Simulation summary

When TiGe2 (Fddd) is measured, the volume is 15.97 Å³/atom (diffraction). We ran GGA-PBEsol on C54 titanium digermanide and found that its volume is 15.5 Å³/atom.

When rhombohedral Co$_{2}$PdNi$_{5}$ intermetallic in #160 is calculated with EAM (force field), the volume is 11.6 Å³/atom.

We ran r2SCAN+rVV10 on Sn2PtSe6 in R-3 and found that its volume is 24.9 Å³/atom.

When monoclinic ZrS$_{3}$ (zirconium trisulfide) in #11 is calculated with r2SCAN+D3(BJ), the volume is 20.8 Å³/atom.

When tetragonal FePd$_{2}$Cu intermetallic in #139 is calculated with r2SCAN meta-GGA, the volume is 13.5 Å³/atom.

We ran BEEF-vdW on cubic Ba$_{2}$O$_{6}$SeZn in #225 and found that its volume is 13.3 Å³/atom.

When cubic ordered Ta$_{0.25}$Nb$_{0.75}$Ru$_{3}$ in #229 is calculated with GGA-PBEsol, the volume is 14.3 Å³/atom.

We ran r2SCAN meta-GGA on monoclinic ordered Cs$_{0.5}$Na$_{0.5}$Mg$_{0.75}$Cd$_{0.25}$Sb in #8 and found that its volume is 32.6 Å³/atom.